Simulation summary

[DFT (PBEsol)] monoclinic TiWZr2Si4 (Pm) (remark: without LO-TO splitting): highest zone-center phonon = 437 cm-1
[LDA (VWN)] monoclinic Pb3S2Se (C2/c) (remark: doubtful: the gap is so narrow that the bands may be inverted): electron effective mass = 0.12 m_e
[DFT-LDA] tetragonal Ga3Os (P4_2/mnm), (001) plane strained biaxially by -2.4%: calculated smallest direct gap = 0.785 eV
[SOGGA11] Pb3SnSe4 (R-3m): formation energy = -0.5 eV/atom
[HSE06 hybrid DFT] monoclinic PbCa3Te2Br4 (Pm): calculated band gap = 3.3 eV
[DFT-LDA] HgSnSe (Cmme), +2% biaxial strain in the (001) plane, other dimensions held (remark: doubtful): energy relative to the unstrained cell = 8.396 meV/atom
[DFT (PBEsol)] monoclinic PdCo4Fe (P2/m): longitudinal speed of sound in a polycrystal = 6.082 km/s, transverse speed of sound in a polycrystal = 3.225 km/s, elastic Debye temperature = 476.8 K
[HSE06 hybrid DFT] rhombohedral K2FCl (R-3m): calculated smallest direct gap = 6.335 eV
[r2SCAN meta-GGA] rhombohedral magnesium carbodiimide (R-3m): lattice constant a = 3.255 Å, lattice constant c = 14.13 Å, density = 2.472 g/cm³, mean distance to the nearest neighbour = 1.467 Å, shortest distance from N to its first shell of neighbours = 1.226 Å, longest distance from N to its first shell of neighbours = 1.226 Å [experiment: a = 3.273, c = 14.128 Å (powder X-ray diffraction)]
[HSE06 hybrid DFT] rhombohedral ZnZr2N (R-3m): formation energy = -1.1 eV/atom
[DFT (PBEsol)] cubic InAgCsFrCl6 (F-43m): bulk modulus = 32 GPa
[HSE06 hybrid DFT] rhombohedral GaAl2Lu2N5 (R-3m), uniaxial [1-100] strain of -2.4%: calculated smallest direct gap = 2.998 eV
[HSE06 hybrid DFT] rhombohedral PdRaBr6 (R-3m): calculated smallest direct gap = 0.987 eV
[r2SCAN meta-GGA] orthorhombic TaNb2VC4 (Pmm2): density of states within about 0.2 eV of the Fermi level = 0.414 states/eV per atom
[DFT-LDA] InAl3Sb4 (P-4m2): electron effective mass = 0.15 m_e
[BEEF-vdW] tetragonal GaRbTe2 (I4/mcm): lowest optical phonon at the zone centre (negative if imaginary) = 40.81 cm⁻¹